Computed values

compound	symmetry	system	functional	remark	result	measured
TaAu	-	(101) film, about 12 Å thick ({111} on the underlying cubic axes)	GAM	-	work function 4.6 eV	-
orthorhombic TiRh6Al5	No. 65	(010) surface plane, 6.3 Å thin film	PET-MAD-S 1.6 (machine-learned potential)	-	surface energy 1.9 J/m2	-
Pd3Ag	Pm-3m	(111) surface, 4.5 Å film	HSE	-	work function 5.0 eV	-
monoclinic AgCuSnTe3	No. 11	-	HSEsol	-	density of states within about 0.4 eV of the Fermi level 0.417 states/eV per atom	-
tetragonal Sc3Au2Cu	No. 123	(110) surface plane, 7.0 Å thin film	r²SCAN	-	surface energy 1.3 J/m2	-
orthorhombic Mg3Au2Zn2	No. 65	neutral H_i, calculated in a cell of 28 atoms	rev-vdW-DF2	doubtful	density of states within about 0.4 eV of the Fermi level 0.245 states/eV per atom	-
rhombohedral Ca2Rh3Pt	No. 166	-	optB88-vdW	-	density of states within about 0.4 eV of the Fermi level 0.852 states/eV per atom	-
orthorhombic In6P2As3Sb	No. 25	Ge_As (site 1 of 2), 1 out of 6	r²SCAN	-	lattice constant a 4.301 Å; lattice constant b 12.93 Å; lattice constant c 6.161 Å; mean distance from the doped site to its 4 nearest neighbours 2.614 Å; change in volume per atom -0.132 %	-
BeO	P63/m	-	GGA-PBEsol	-	calculated band gap 6.4 eV	BeO (wurtzite, P63mc): band gap 10.6 eV
tetragonal ZrNiSi	No. 139	-	SevenNet-l3i5 (machine-learned potential)	-	formation energy -0.9 eV/atom	-
orthorhombic gallium niobate	No. 30	-	optPBE-vdW	-	calculated band gap 3.2 eV	-
cubic Nb4GeSe8	No. 216	(001) surface plane, 10.4 Å thin film	GGA-PBEsol	-	surface energy 0.4 J/m2	-
monoclinic Y5S6	No. 12	neutral V_Y (site 3 of 3), calculated in a cell of 33 atoms	r²SCAN	-	mean outward shift of the defect site's first shell of neighbours 0.067 Å; largest shift of a host atom 0.095 Å	-
Mg2TaN3	-	(100) film, about 10 Å thick ({11-20} on the underlying hexagonal axes), with Zn for the outermost Mg	HSE	-	electron affinity 3.0 eV	-
Mo3VTe8	P-6m2	neutral Te vacancy (site 3 of 4), 36-atom cell	LDA	doubtful: the moment doesn't fit the electron count, so bands are partly filled on this k-mesh	net spin moment of the cell 0.883 μB; largest spin moment on one atom 1.177 μB	-
orthorhombic Zr3HfTi2Ge2P	No. 38	-	GGA-PBEsol	-	density of states within about 0.4 eV of the Fermi level 0.476 states/eV per atom; energy of mixing from Zr3Ti3Ge2P and Zr3Hf3Ge2P in the P-62m structure 8.042 meV/atom	-